Compound	Symmetry	Case	Method	Remark	Result	expt.
titanium tin oxide TiSn2O4	P42/mbc	-	the Wannier-Mott model (on r²SCAN's masses and permittivity)	by the Wannier-Mott model	computed exciton binding energy included in the optical gap 0.19 eV	-
hafnium vanadium oxide HfVO4	C2/m	-	r²SCAN+U, Reuss's bound at 300 K	-	bulk modulus at 300 K (Reuss average, r2SCAN+U) 148.8 GPa	-
monoclinic Gd2O3	-	-	Boltzmann equation in r²SCAN	without scattering by spins	lattice thermal conductivity anisotropy ratio κ_max/κ_min at 300 K (BTE, r2SCAN) 1.28; lowest directional κL at 300 K (r2SCAN, phonon BTE) 2.66 W/(m K); directionally averaged lattice thermal conductivity κL at 300 K from the r2SCAN phonon BTE 3.04 W/(m K); direction-averaged κL (r2SCAN, 300 K, 20 nm grains) 1.73 W/(m K)	Gd2O3 (Ia-3): thermal conductivity 0.1 W/(cm K)
sodium chromium oxide Na2CrO4	Cmcm	(100) face, ISPIN = 1	r²SCAN	-	surface energy σ 0.39 J/m2	-
Cu2S	P43212	-	HSEsol	-	computed Eg^dir 1.73 eV; density 6.09 g/cc; energy above the convex hull of competing phases -28 meV atom⁻¹	density 5.93 g/cm³ (tetragonal, quenched high-pressure form, specific gravity); Cu2S (monoclinic low chalcocite, P21/c): smallest direct gap 1.47 eV (nanostructure, film, UV-visible reflectance)
intermetallic Sm9Ga4	I4/m	-	r²SCAN	-	bulk modulus B0 51 GPa	-
LaYO2(O2)	Cm	-	r²SCAN	-	Debye-averaged speed of sound 3.52 km/s; max. P-wave velocity VP over all directions 6.70 km/s; lowest elastic wave velocity along any direction 2.50 km/s; polycrystalline acoustic impedance 35.3 MRayl; Cahill minimum thermal conductivity κ_min at 300 K 1.02 W/(m K)	-
ordered Mg0.2Zn0.8Te	I-4	-	r²SCAN+rVV10 with independent particles and G0W0's gap, where absorption reaches 1 per μm	-	absorption onset (α = 1 μm⁻¹) 2.87 eV	-
otavite (CdCO3)	R-3c	-	r²SCAN+rVV10	-	net magnetization 0.00 Bohr magnetons per atom	-
Cd3O5H4	P-3m1	-	r²SCAN+D4	-	net magnetization 0.00 Bohr magnetons per atom	-
intermetallic Cu2Ga3	P-3m1	-	r²SCAN	-	volume per atom 14.9 A^3/atom	-
Ga4V2O9	C2/m	-	r²SCAN	-	bulk modulus B0 180 GPa	-
(010) Hg2SiF5 surface	Cm	-	r²SCAN+rVV10	-	surface energy σ 0.28 J/m2	-
FeCu4La4BaO13	P4/m	-	r²SCAN+U	-	volume per atom 12.6 A^3/atom	-
CaOs2Al10	Cmcm	(001) surface	r²SCAN	-	surface energy σ 1.36 J/m2	-
CaNbO3	Pnma	-	r²SCAN	-	ρ(300 K) for 8 nm × 8 nm wire (r2SCAN, SOC-corrected where applicable) 35.8 uOhm cm; electron transport relaxation time τtr at 300 K (Drude model, r2SCAN, incl. any SOC correction) 12.8 fs; r2SCAN Ziman electron-phonon resistivity at 77 K, SOC-corrected where applicable 1.53 uOhm cm; ħω_p (r2SCAN, incl. any SOC correction) 4.06 eV; temperature coefficient of the phonon-limited resistivity at 300 K (r2SCAN, with any spin-orbit correction) 0.464 % per K; r2SCAN electrical resistivity anisotropy ratio (max/min, including any SOC correction) 1.24	-